First-principles data

EuPd₂Pt₂Ag (space group Imm2) by DFT (r2SCAN) → volume 18 Å³ per atom
cubic Hf3N4 (space group I-43d) by DFT (r2SCAN) → volume 11 Å³ per atom [measured: volume 10.75 Å³/atom (diffraction)]
Ge₂SnS₂Se₄ (space group P3m1) by r2SCAN+D3(BJ) → volume 23 Å³ per atom
W₄PdSi₅ (space group P4/mmm) by hybrid DFT (HSE06) → volume 14 Å³ per atom
Sr2MgGa7 (space group C222) by DFT-PBEsol → volume 21 Å³ per atom
FeSi-type RuGe, -3% uniaxial deformation along [001] by DFT-PBEsol → volume 14 Å³ per atom
TaIr₂Ga (space group I4/mmm) by HSE12s → volume 15 Å³ per atom
Hf₃Ga (space group Pm-3n) by DFT (r2SCAN) → volume 20 Å³ per atom
WC-type ZrS, +2% (10-10) biaxial strain by hybrid DFT (HSE06) → volume 18 Å³ per atom [measured: unstrained ZrS (P4/nmm): volume 19.88 Å³/atom (diffraction)]
ScCdNi₄ (space group F-43m) by MACE-MPA-0 (machine-learned potential) → volume 14 Å³ per atom
C54 RuAl₂, -1.5% uniaxial deformation along [010] by HISS → volume 13 Å³ per atom
PbSi₃CGe₃ (space group Pmm2), +2.4% (100) biaxial strain by DFT (r2SCAN) → volume 21 Å³ per atom
CuAgZnSiSTe3 (space group P1) by MACE-MPA-0 (machine-learned potential) → volume 27 Å³ per atom
AlPdAu₆ (space group I4/mmm) by EAM (force field) → volume 17 Å³ per atom
VTiCN (space group P2/m) by DFT (r2SCAN) → volume 9 Å³ per atom
Ag5InF8 (space group I-4) by DFT-PBEsol → volume 13 Å³ per atom
Ti₂PtPdGa₂ (space group P-6m2), under an applied pressure of 8 GPa by r2SCAN-L → volume 15 Å³ per atom
AgAuS (space group P2₁/m) by SevenNet-l3i5+D3(BJ) (machine-learned potential) → volume 22 Å³ per atom
ordered Mg₀.₈Zn₀.₂O (space group I4/mmm), under an applied pressure of 9 GPa by PET-OMat-S (machine-learned potential) → volume 9 Å³ per atom
Ca₂MgO₃ (space group P-3m1) by DFT-PBEsol → volume 12 Å³ per atom
ordered Mg₀.₅Cd₁.₅SnO₄ (space group R-3m) by DFT-PBEsol → volume 13 Å³ per atom
CaLiYIn (space group F-43m) by BEEF-vdW → volume 27 Å³ per atom
TaNb2Cr2Mo (space group Cmmm), +2.4% biaxial strain in the (010) plane by DFT (LDA) → volume 15 Å³ per atom
LaBi₂O₄Br (space group P4/mmm) by rMS-RPBEl → volume 19 Å³ per atom
Mg₂ZnO₃ (space group Cc) by rigid-ion Morse (force field) → volume 12 Å³ per atom
Ag₃AuTeSe (space group R3), -1.6% (0001) biaxial strain by PET-MAD-S 1.6 (machine-learned potential) → volume 24 Å³ per atom
ZnAl2SnN4 (space group I-42m) by DFT (r2SCAN) → volume 12 Å³ per atom
Pt₅AlGa (space group P4/mmm) by r2SCAN+SOC → volume 16 Å³ per atom
NiGe2 (space group Fm-3m) by HISS → volume 15 Å³ per atom
Y3CuSnSe7 (space group P63) by DFT-PBEsol → volume 23 Å³ per atom
Mg4S2SeTe (space group R3m) by PET-MAD-S 1.6 (machine-learned potential) → volume 26 Å³ per atom
Sc₂Al₃Ge (space group R-3m) by AM05 → volume 17 Å³ per atom